PBEsol gives PrPdP in P63/mmc a mean linear thermal expansion coefficient at room temperature (full QHA, PBEsol) of 10.2 ppm/°C.
PBEsol gives ScTcB2 in Pnma a mean linear thermal expansion coefficient at room temperature (full QHA, PBEsol) of 5.9 ppm/°C.
PBEsol predicts that SnTe<sub>4</sub>ThTl<sub>2</sub> in C2/m has a mean linear thermal expansion coefficient at room temperature (full QHA, PBEsol) of 22.0 ppm/°C and a magnitude ratio of negative to positive mode contributions to the CTE at room temperature (PBEsol) of 0.0 %.
PBEsol gives AlC<sub>2</sub>Zr<sub>3</sub> MAX phase a mean linear thermal expansion coefficient at room temperature (full QHA, PBEsol) of 6.9 ppm/°C and a magnitude ratio of negative to positive mode contributions to the CTE at room temperature (PBEsol) of 0.0 %. Experimentally, AlC2Zr3 (P63/mmc) has a linear thermal expansion coefficient of 7.6 10⁻⁶/K (polycrystal, in the basal plane, 298 to 673 K, variable-temperature XRD).
PBEsol gives CaPtSi<sub>3</sub> in I4mm a mean linear thermal expansion coefficient at room temperature (full QHA, PBEsol) of 11.2 ppm/°C and a magnitude ratio of negative to positive mode contributions to the CTE at room temperature (PBEsol) of 0.0 %.
PBEsol gives H<sub>4</sub>TaTi in I4<sub>1</sub>/amd a mean linear thermal expansion coefficient at room temperature (full QHA, PBEsol) of 5.3 ppm/°C and a magnitude ratio of negative to positive mode contributions to the CTE at room temperature (PBEsol) of 0.0 %.
PBEsol gives PdPt<sub>2</sub>Ta in P2<sub>1</sub>/m a mean linear thermal expansion coefficient at room temperature (full QHA, PBEsol) of 8.1 ppm/°C, a magnitude ratio of negative to positive mode contributions to the CTE at room temperature (PBEsol) of 0.0 % and a mismatch between the PBEsol mean linear thermal expansion coefficient over 300–1000 K and 8 × 10⁻⁶ K⁻¹ of 0.1 ppm/°C.
PBEsol gives LaTc2Si2B in P4/mmm a mean linear thermal expansion coefficient at room temperature (full QHA, PBEsol) of 7.1 ppm/°C and a magnitude ratio of negative to positive mode contributions to the CTE at room temperature (PBEsol) of 0.0 %.
PBEsol gives Sr2AuAs in Fm-3m a mean linear thermal expansion coefficient at room temperature (full QHA, PBEsol) of 19.6 ppm/°C and a degree of cancellation of the positive part of the thermal expansion by negative-γ phonon modes at room temperature with the PBEsol functional of 0.0 %.
PBEsol predicts that full-Heusler LuNi<sub>2</sub>Sn has a mean linear thermal expansion coefficient at room temperature (full QHA, PBEsol) of 17.0 ppm/°C and a magnitude ratio of negative to positive mode contributions to the CTE at room temperature (PBEsol) of 0.0 %.
PBEsol gives Au<sub>4</sub>Hg<sub>2</sub>MgPr<sub>2</sub> in R-3m a mean linear thermal expansion coefficient at room temperature (full QHA, PBEsol) of 17.3 ppm/°C and a magnitude ratio of negative to positive mode contributions to the CTE at room temperature (PBEsol) of 0.0 %.
PBEsol gives Pd<sub>2</sub>Si<sub>2</sub>Tm in I4/mmm a mean linear thermal expansion coefficient at room temperature (full QHA, PBEsol) of 12.0 ppm/°C.